Computed values

- MgSn$_{3}$O$_{4}$ [Cmcm, #63]: MACE-MPA-0 (machine-learned potential) enthalpy of formation -1.52 eV per atom
- HfZn3 [Pm-3m], on the lattice of NbZn3: PET-OMAD-S (machine-learned potential) incompressibility 118 GPa
- CsYTe$_{2}$ [R3m, #160], in the unit cell of CsBiTe$_{2}$: HSE06 theoretical E$_{g}$ 2.26 eV
- rhombohedral BaTiO$_{3}$ [R3m, #160], under biaxial strain of +2.4% in the (0001) plane, other dimensions fixed: r2SCAN total energy per atom referenced to zero strain 14.20 meV per atom, mean in-plane normal stress in the tension-positive convention 6.797 GPa
- CuBS$_{2}$ [I$\bar{4}$2d, #122]: PBEsol single-crystal elastic constant C44 84.31 GPa, Poisson's ratio ν$_{H}$ in the Hill approximation 0.276, longitudinal acoustic velocity (polycrystalline average) 7.218 km/s, speed of sound (shear waves, polycrystal) 4.018 km/s, Debye temperature derived from elastic moduli 555.6 K
- Ti$_{2}$VSi$_{2}$ [P4/mbm, #127], -1% [110] uniaxial strain: HSE06 density of states N(E) averaged over approximately E$_{F}$ ± 0.2 eV 0.338 states/eV per atom, total energy per atom referenced to zero strain 1.320 meV per atom, uniaxial stress (tension positive) -3.002 GPa
- Na$_{2}$HgBr$_{3}$Cl [Cm, #8]: r²SCAN+SOC enthalpy of formation -1.36 eV per atom
- Zn2SiO4 [I-42m]: TM V/N 12.3 A^3/atom; vs lab value: Zn2SiO4 (R-3): volume 12.46 Å³/atom (diffraction)